Simulation summary

When YRh2 (Fd-3m) is measured, the formation enthalpy is -196 kJ/mol (by direct-synthesis calorimetry). With r2SCAN0, we obtain for C15 YRh2 an E_f of -0.90 eV/atom. With an optimally tuned hybrid with r2SCAN's spin-orbit coupling, we obtain for monoclinic K3CdB5O10 (space group P2_1/c, monoclinic) (structure relaxed at the r²SCAN level) a calculated band gap of 7.71 eV.